ordered Ca₀.₅Sr₀.₅TiO₃ (space group P4/mmm, No. 123), at 1.5 GPa / DFT-r2SCAN (remark: doubtful) / hole mass (harmonic mean over directions): 1.148 m_e
Cu₆InBi (space group Pmm2, No. 25), +3.6% biaxial strain in the (001) plane / DFT-PBE / lattice constant a: 4.417 Å / lattice constant b: 5.881 Å / lattice constant c: 4.892 Å / density: 9.213 g/cm³ / mean distance to the nearest neighbour: 2.625 Å / shortest distance from In to its first shell of neighbours: 2.758 Å
Na₂In₂GeS₆ (space group Cc, No. 9), -1.6% uniaxial strain along [001] / HSE06@PBE / calculated band gap: 3.31 eV [experiment: unstrained Na2In2GeS6 (Cc): band gap 3.17 eV (powder, 298 K, UV-vis diffuse reflectance)]
ordered Sn₀.₂₅Si₁.₂₅Ge₀.₅C (space group Pmm2, No. 25) / PET-OMat-S (machine-learned potential) / lowest optical phonon at the zone centre (negative if imaginary): 81.81 cm⁻¹